First-principles data

We ran r2SCAN on a neutral Hf vacancy in ScHf3Pt4Sn4 [P-43m] and found that its change of the net moment by a vacancy is 0.00 μB.

When zeta-V2O5 [C2/m] is calculated with r2SCAN, the shear modulus is 37 GPa and the Young's modulus is 94 GPa.

When PbGa8O12F4 [C2/m] is calculated with G0W0 from r²SCAN (with r²SCAN's spin-orbit coupling added), the computed least direct gap by G0W0 with spin-orbit coupling is 3.74 eV and the computed excess of the least direct gap over the band gap by G0W0 with spin-orbit coupling is 0.04 eV.

When the (100) surface of RuSeS [P213] is calculated with the study of adsorption in HSE06+D4 (starting from r²SCAN's structures), the adsorption energy of O by HSE06+D4 is 1.44 eV, the adsorption energy of S by HSE06+D4 is 0.45 eV and the adsorption energy of O less that of S by HSE06+D4 is 0.99 eV.

We ran r2SCAN on ordered Ga1.5Al0.5O3 [R3, No. 146] and found that its computed band gap is 4.20 eV. Measurements on Ga1.5Al0.5O3 (alloy, monoclinic beta, C2/m) find a band gap of 5.15 eV (film, XPS energy loss onset).

When GaHf3N2 [P63/mmc, No. 194] is calculated with r2SCAN, the density is 12.44 g/cm³, the energy above competing phases is 52 meV/atom, the cohesive energy is 6.68 eV/atom and the states at Fermi level is 0.36 per eV per atom.

When KPd2 [P63/mmc] is calculated with r2SCAN, the bulk modulus is 70 GPa.

When YBi3O6 [Ia-3] is calculated with r²SCAN+U, the energy of formation is -1.94 eV per atom.

We ran r2SCAN on a (301) slab of Sc3Ni [Pnma, No. 62] (without spin polarization) and found that its work function is 3.22 eV.

We ran DD-r²SCANH with spin-orbit coupling on GeSeS [C2/c, No. 15] and found that its computed band gap is 3.33 eV.

We ran r2SCAN on K3Y3AgMgGaSe3S6 [P1, No. 1] and found that its shear modulus is 23 GPa and its Young's modulus is 60 GPa.

When BaSnN2 [P4/nmm, No. 129] is calculated with r2SCAN, the density is 6.59 g/cm³, the energy above competing phases is 163 meV/atom and the cohesive energy is 4.08 eV/atom.

When a (110) slab of full-Heusler Co2MnGe is calculated with r2SCAN (remark: on (110), N next to Co and Mn, H to Co), the barrier to splitting gaseous NH3 in r2SCAN is 0.13 eV, the barrier to splitting adsorbed NH3 in r2SCAN is 0.90 eV and the transition-state energy for splitting NH3 in r2SCAN is 0.13 eV.

When Ba2AuI3 [P21/m] is calculated with r²SCANh, the volume is 39.8 Å³ per atom.

We ran r²SCAN+rVV10 on dizinc titanate (Zn2TiO4) [R-3, No. 148] and found that its electrons' distance to the next band at their edge is 0.78 eV, its holes' least distance to the next band, among the states near their edge is 0.01 eV, its hole mass in the lightest direction is 3.59 mₑ, its hole mass in the heaviest direction is 5.80 mₑ, its distance from the holes' edge to the other spin's is 0.00 eV and its holes' distance to the next band at their edge is 0.08 eV.

When Ca2Mg2ZrSi3O12 [I41/acd] is calculated with r2SCAN, the density is 3.87 g/cm³, the energy above competing phases is 27 meV/atom and the cohesive energy is 6.33 eV/atom.